Calculated properties

formula	symmetry	functional	theoretical E_gap [eV]	experimental value
rhombohedral Ba3Cl10Sr2	No. 166	hybrid DFT (HSE06)	6.6	-
YCrTeO6	P-31c	hybrid DFT (HSE06)	4.6	-
InGaN2	I-42d	hybrid DFT (HSE06)	1.5	In0.5Ga0.5N (alloy, wurtzite, P63mc): band gap = 1.75 eV (film, 295 K, optical absorption)
orthorhombic CdHg2S3	No. 36	r2SCAN+rVV10	0.4	-